Calculated properties

silicon phosphide, atomically thin sheet by PBEsol+D3 → valence band maximum below the vacuum level 5.79 eV
zinc blende cadmium telluride, (110) face, 11.6 Å slab by HSE06 hybrid DFT → valence band maximum below the vacuum level 5.71 eV [experimental value: ionisation energy = 5.8 eV ((110) face)]